DFT results

[DFT (PBEsol)] Ga4Al4N7P [No. 8], -1.2% isotropic strain within the (010) plane: cell volume per atom = 11.7 A^3/atom
[DFT (LDA)] vacancy-ordered double perovskite cesium hexachlorotungstate(IV): cell volume per atom = 25.9 A^3/atom [measured: volume 29.87 Å³/atom (293 K, diffraction)]
[DFT (PBE)] RbCuVN2 [No. 115]: cell volume per atom = 16.5 A^3/atom
[DFT (PBEsol)] CdMnSeTe [R3m], -1% uniaxial strain along [0001] (remark: not the ground state): cell volume per atom = 28.9 A^3/atom